Crystal, Space group, System, Theory, Result, experiment
CaSiO3, "C2/c, no. 15", -, HSE06 hybrid DFT, calculated smallest direct gap 6.59 eV, -
InAgSe2, "R-3m, no. 166", -, HSE06 hybrid DFT, calculated smallest direct gap 0.22 eV, InAgSe2 (I-42d): band gap 1.18 eV
CuCs2SbCl6, "Fm-3m, no. 225", -, HSEsol, calculated smallest direct gap 2.88 eV; calculated band gap with SOC 1.63 eV; ρ_calc 4.03 g/cm^3; energy relative to competing phases 26 meV/atom, "CuCs2SbCl6 (double perovskite, Fm-3m): optical gap 1.5 eV (film, 298 K, direct, UV-Vis Tauc plot)"
GeRu2O6, "P4_2/mnm, no. 136", -, r2SCAN meta-GGA, calculated smallest direct gap 0.59 eV, -
SnMnMg2O6, "R3, no. 146", -, r2SCAN+U+rVV10, calculated smallest direct gap 2.96 eV, -
HfBiLaO5, "P2_1/c, no. 14", spin polarization neglected, r2SCAN+rVV10, calculated smallest direct gap 3.28 eV, -
Zr2Y2O7, "Amm2, no. 38", -, HSE06 hybrid DFT, calculated smallest direct gap 4.67 eV; calculated band gap with SOC 4.59 eV, -
HfNi2O4, "Pnma, no. 62", -, r2SCAN+U, calculated smallest direct gap 2.65 eV, -
VGa3O6, "C2/m, no. 12", -, r2SCAN+U, calculated smallest direct gap 1.54 eV, -
Os2SrO6, "P-31m, no. 162", -, HSE06 hybrid DFT, calculated smallest direct gap 2.47 eV, -
CdBiO2Br, "I4mm, no. 107", -, HSE06 hybrid DFT, calculated smallest direct gap 2.91 eV, -
RbLuPtTeO7, Ima2, -, DFT (PBEsol), calculated smallest direct gap 1.18 eV, -
Sc3GdO6, "Pcca, no. 54", -, r2SCAN meta-GGA, calculated smallest direct gap 4.41 eV, -
Mn4GeSe2, "I4/mmm, no. 139", -, r2SCANh, calculated smallest direct gap 1.68 eV; ρ_calc 4.78 g/cm^3; energy relative to competing phases 28 meV/atom, -
Cd3Na2S6, "C2, no. 5", -, HSE06 hybrid DFT, calculated smallest direct gap 1.66 eV; calculated band gap with SOC 1.66 eV, -
CoFeC2N6H12S4, P1, -, HSE06 hybrid DFT, calculated smallest direct gap 1.71 eV, -
GaAu3O4, "Cmmm, no. 65", -, HSE06 hybrid DFT, calculated smallest direct gap 0.78 eV, -
ABW-type FeCsSiO4, -, -, HSE06 hybrid DFT, calculated smallest direct gap 4.66 eV, -
AlSi4C4N, "P3m1, no. 156", -, HSE06 hybrid DFT, calculated smallest direct gap 3.83 eV, -
MgKSb, "P4/nmm, no. 129", -, HSE06 hybrid DFT, calculated smallest direct gap 1.90 eV, -
Au2P2S6, "R-3m, no. 166", -, HSE06 hybrid DFT, calculated smallest direct gap 2.08 eV; calculated band gap with SOC 1.88 eV, -
WSe3, "P2_12_12_1, no. 19", -, r2SCAN+rVV10, calculated smallest direct gap 1.60 eV, -
MgTe, "F-43m, no. 216", -, r2SCAN+rVV10, calculated smallest direct gap 3.10 eV, band gap 3.6 eV
P4S10, "R3, no. 146", -, r2SCAN+rVV10, calculated smallest direct gap 2.94 eV, -
Mg3Sr2O5, "Pmmn, no. 59", -, r2SCAN meta-GGA, calculated smallest direct gap 4.17 eV, -
Fe6Ca5O14, "Cm, no. 8", -, HSE06 hybrid DFT, calculated smallest direct gap 3.98 eV, -
Mg2Fe2O5, P-3m1, -, HSE06 hybrid DFT, calculated smallest direct gap 3.10 eV, -
RuSr2O5, "P2_1/c, no. 14", -, r2SCAN meta-GGA, calculated smallest direct gap 1.27 eV, -
Bi3LaO6, "P1, no. 1", -, r2SCAN+rVV10, calculated smallest direct gap 2.49 eV, -
NiAgY2O5, "Pna2_1, no. 33", -, r2SCAN+U, calculated smallest direct gap 0.73 eV, -
Ga3O4, "R3m, no. 160", -, r2SCAN meta-GGA, calculated smallest direct gap 1.79 eV, -
W2SnHfZn2O12, "P2_12_12, no. 18", -, r2SCANh, calculated smallest direct gap 4.55 eV; calculated band gap with SOC 4.48 eV; ρ_calc 8.06 g/cm^3; energy relative to competing phases 21 meV/atom, -